Computed values

ZrReFe (space group Amm2, #38) was studied in r2SCAN meta-GGA, where its E_f equals -0.3 eV atom⁻¹.
Within r2SCAN meta-GGA, YNiIn (space group P-62m) is found to have an E_f of -0.5 eV atom⁻¹.
Within HSE06 hybrid DFT, chalcopyrite zinc tin phosphide (space group I4̄2d, #122) is found to have a calculated direct band gap of 1.69 eV, a calculated band gap with SOC of 1.66 eV, a mass density of 4.48 g/cm³ and a formation energy ΔEcp relative to the most competing phases of -18 meV atom⁻¹. In the lab, ZnSnP2 (I-42d) shows a band gap of 1.6 eV (chalcopyrite), a band gap of 1.66 eV (298 K, direct) and a density of 4.527 g/cm³ (chalcopyrite, X-ray).
ThZr₂Co₉ (space group R3̄m, #166) was studied in r2SCAN meta-GGA, where its mass density equals 9.35 g/cm³, its formation energy ΔEcp relative to the most competing phases equals 46 meV atom⁻¹, its atomization energy per atom equals 5.13 eV atom⁻¹ and its N(EF) equals 1.03 per eV per atom.
A V(O)⁰ center in FeGa₂(PO₄)₃ (space group C2, #5) was studied in r2SCAN+U, where its vacancy-induced Δμ_tot equals 0.00 μ_B.
Ag2In2TeSe3 (space group C2) was studied in the study of doping limits (r2SCAN+rVV10, against HSE06's band edges), where its n-type pinning energy below the CBM equals -0.04 eV, its p-type Fermi level limit above Ev equals 0.13 eV and its larger of the n-type and p-type doping limits equals 0.13 eV.
A neutral Te vacancy in Mg2Cd2Te3Se (space group C2) (Te-rich) was studied in r2SCAN meta-GGA, where its defect formation enthalpy ΔHf equals 3.1 eV.
Li₃Cr₂VO₆ (space group C2/m, #12) was studied in HSE06 hybrid DFT, where its calculated bandgap energy equals 3.0 eV.
Within r2SCAN meta-GGA, CrSnO₂ (space group R3̄m, #166) is found to have an E_f of -1.8 eV atom⁻¹.
BaLaTi₂O₆ (space group P4/mmm, #123) was studied in r2SCAN meta-GGA (remark: the magnetic order is undecided), where its largest atom-resolved magnetic moment equals 0.07 μ_B, its magnetization equals 0.02 T, its magnitude of the spin polarization at the Fermi level equals 4 % and its energy change from FM to the most stable non-FM ordering equals 0.0 meV per magnetic atom.
A Znᵢ center in Ge₂TeSe (space group Pm, #6) was studied in the study of a defect (r2SCAN+rVV10, against HSE06's band edges), where its defect formation energy (DFE) with EF at the center of the band gap, under defect-favoring growth conditions equals 2.70 eV and its energy to form the interstitial from its elemental reservoir at a mid-gap Fermi level equals 1.53 eV.
Within r2SCAN meta-GGA, Zr₄FeZn₃ (space group Im3̄m, #229) is found to have a net spin moment of 0.0 μ_B/atom.